SnTeS4, sheet / HISS+SOC / theoretical largest energy gap near the Fermi level: 1.644 eV / theoretical E_LUMO − E_HOMO: 1.644 eV
orthorhombic magnesium silicon nitride, Nb_Si, on 1 of 8 sublattice sites / DFT (r2SCAN) / theoretical largest energy gap near the Fermi level: 3.030 eV / theoretical E_LUMO − E_HOMO: 0.806 eV; vs observed: undoped MgSiN2 (wurtzite-type superstructure, orthorhombic, Pna21): band gap = 5.6 eV (powder, X-ray absorption and emission spectroscopy)
NbSeI3 (space group C2/c), Sb substituting for Se, 1 in 8 / DD-r2SCANH / theoretical largest energy gap near the Fermi level: 1.167 eV / theoretical E_LUMO − E_HOMO: 1.167 eV / net spin magnetic moment per cell: 1 μ_B / largest single-site spin moment (m_max): 0.305 μ_B
Mg₂Cd₃Se₅ (space group #8) / HISS / theoretical largest energy gap near the Fermi level: 2.597 eV / theoretical E_LUMO − E_HOMO: 2.597 eV
BaLa₂PdO₅ (space group #127) / DFT (r2SCAN) / theoretical largest energy gap near the Fermi level: 2.799 eV / theoretical E_LUMO − E_HOMO: 2.799 eV
SrSc₂TiO₆ (space group #31), Na_Sr, on 1 of 4 sublattice sites / HSEsol / theoretical largest energy gap near the Fermi level: 3.095 eV / theoretical E_LUMO − E_HOMO: 1.729 eV / net spin magnetic moment per cell: 1 μ_B / largest single-site spin moment (m_max): 0.724 μ_B
demicheleite-(Cl) (bismuth sulfochloride) (space group #62), Mg_Bi, 25% Mg doping / DD-r2SCANH / theoretical largest energy gap near the Fermi level: 1.365 eV / theoretical E_LUMO − E_HOMO: 0.993 eV / net spin magnetic moment per cell: 1 μ_B / largest single-site spin moment (m_max): 0.443 μ_B; vs observed: undoped BiSCl (SbSI type, Pnma): band gap = 1.89 eV
Al₃B₂N₅ (space group #160) / r2SCAN+rVV10 / theoretical largest energy gap near the Fermi level: 3.625 eV / theoretical E_LUMO − E_HOMO: 3.625 eV
In₄Ga₄Se₇Te (space group #1) / r2SCAN+rVV10 / theoretical largest energy gap near the Fermi level: 0.819 eV / theoretical E_LUMO − E_HOMO: 0.819 eV
BaCO3 (space group Imm2) / DFT (r2SCAN) / theoretical largest energy gap near the Fermi level: 4.758 eV / theoretical E_LUMO − E_HOMO: 4.758 eV
ZrSi₃O₈ (space group #65) / PBE0 / theoretical largest energy gap near the Fermi level: 5.505 eV / theoretical E_LUMO − E_HOMO: 5.505 eV
wurtzite-stannite copper cadmium germanium sulfide (space group #31), Ag_Cd, on 1 of 4 sublattice sites / hybrid DFT (HSE06) / theoretical largest energy gap near the Fermi level: 1.761 eV / theoretical E_LUMO − E_HOMO: 0.000 eV; vs observed: undoped Cu2CdGeS4 (orthorhombic wurtzite-like, Pmn21): band gap = 2.05 eV (quoted from earlier experiment)